Computed values

Calculations on ordered Cd0.625Hg0.375S (#156) with RS-DDH yield a computed band gap of 1.28 eV.
Calculations on Rb3YI6 (#148) with TPSSh yield a computed band gap of 4.46 eV.
With HSE12s, we obtain for ScNiAl (#189) a computed band gap of 0.00 eV.
With DFT-LDA, we obtain for WHfZrO6 (#149) a computed band gap of 0.00 eV.
Calculations on KTlIn2F4 (#6) with HSE06 hybrid DFT yield a computed band gap of 1.38 eV.
Calculations on Rb2KCu3Cl6 (C2/m) with HSE06 hybrid DFT yield a computed band gap of 4.76 eV.
Calculations on SrF2 (strontium fluoride) (#136) with r2SCANh yield a computed band gap of 8.02 eV.
Calculations on orthorhombic antimony selenide (#62) (+2% [001] uniaxial strain) with B3PW91 yield a computed band gap of 2.02 eV. Experimentally, unstrained Sb2Se3 (Pnma) has a band gap of 1.2 eV (300 K).
Calculations on CsSrScI6 (P312) with M05 yield a computed band gap of 4.70 eV.
With HSE06+D3, we obtain for InGa3Te3S (#156) (pressurized to 1 GPa) a computed band gap of 1.14 eV.
With HSE06 hybrid DFT, we obtain for CuHg2AlSe2S2 (Fmm2) a computed band gap of 1.12 eV.
Calculations on Mg2ZnO3 (P-6m2) with evGW@r2SCAN yield a computed band gap of 4.98 eV.
With DFT-LDA, we obtain for BSi2As (#122) (remark: doubtful: the gap is so narrow that the bands may be crossed or inverted) a computed band gap of 0.02 eV.
Calculations on Mo2Sn3Pb (#42) with HSE06 hybrid DFT yield a computed band gap of 0.00 eV.
With HSE06+D3(BJ), we obtain for Li2Ga2S3Se (#160) a computed band gap of 0.00 eV.
Calculations on BaMgSbH (#156) with DFT-LDA yield a computed band gap of 1.53 eV.
With HSE06 hybrid DFT, we obtain for CdZn3Se4 (P-4m2) (+1.5% biaxial strain in the (110) plane, other dimensions held) a computed band gap of 1.86 eV. Experimentally, CdZn3Se4 (alloy, F-43m) has a band gap of 2.46 eV (film, 15 K, photoluminescence).
Calculations on B3 beryllium selenide ((111) biaxial strain, ε = -1.2%) with CAM-B3LYP yield a computed band gap of 6.38 eV. When unstrained BeSe (adamantine, F-43m) is measured, the band gap is 4.3 eV (300 K).
Calculations on Sr2Ir2AlSi (#99) with DFT-LDA yield a computed band gap of 0.00 eV.
Calculations on Cs2NiF5 (P4/mmm) (-2.4% uniaxial strain along [001]) with HSE06 hybrid DFT yield a computed band gap of 3.62 eV.
With HSE06 hybrid DFT, we obtain for PbB2SnO6 (#148) (+2% [0001] uniaxial strain) a computed band gap of 4.96 eV.
With HISS, we obtain for Nb2Fe (#140) a computed band gap of 0.00 eV.
Calculations on Fe4CoNi (P2/m) with HSE06 hybrid DFT yield a computed band gap of 0.00 eV.
Calculations on AlSb (aluminum antimonide) ((111) biaxial strain, ε = -2%) with HSEsol yield a computed band gap of 1.51 eV. In experiments on unstrained AlSb (F-43m), the band gap is 1.6 eV (300 K).